Mg2SrS3 (P-3m1) by r2SCAN => lowest optical phonon at the zone centre (negative if imaginary) 105.9 cm⁻¹, mean lattice thermal conductivity at 300 K 3.741 W/(m K), lattice thermal conductivity across the c axis at 300 K 3.973 W/(m K), lattice thermal conductivity along the c axis at 300 K 3.276 W/(m K), mean lattice thermal conductivity at 300 K with a single isotope of each element 3.788 W/(m K)
ZnAuPd (Cm), ε_biax = -2.25% in the (001) plane by PET-OMat-S (machine-learned potential) => energy relative to the unstrained cell 8.806 meV/atom, mean in-plane stress, positive in tension -3.936 GPa
PtNi5 (P-6m2), +1.5% biaxial strain in the (0001) plane by LDA => net magnetic moment 0.57 μB per atom
CdPdNiIn (F-43m) by r2SCAN => resistivity at 300 K 8.2 μΩ cm
HgCu2GeSe2Te2 (Fmm2), ε_biax = +1.6% in the (010) plane by r2SCAN => lowest optical phonon at the zone centre (negative if imaginary) 25.47 cm⁻¹
RhSbSe (P213), under 10 GPa by PET-OMat-S (machine-learned potential) => volume 18.9 Å³ per atom
Y2B2O4SeS (Cm) by r2SCAN+D3(BJ) => highest zone-centre vibration of the computed cell 1508 cm⁻¹, energy of mixing from YBO2Se and YBO2S in the Cmc21 structure 5.621 meV/atom
ordered Zr0.5Ti0.5Sb (R-3m) by LDA => formation energy -0.51 eV per atom
GaTi3C (Cmcm), uniaxial strain ε = -0.8% along [001] by r2SCAN (remark: without LO-TO splitting) => highest zone-center phonon frequency 630 cm⁻¹
alpha-GeTe (R3m), -2.4% biaxial strain in the (10-10) plane by mBEEF => volume 25.9 Å³ per atom [experiment: unstrained GeTe (Fm-3m): volume = 26.81 Å³/atom (diffraction)]
Ca2La2Ir (P4/mmm) by HSE06 => density of states within about 0.2 eV of the Fermi level 0.672 states/eV per atom
Ni2RhCo3Al2 (Fmmm) by N12 => formation energy -0.31 eV per atom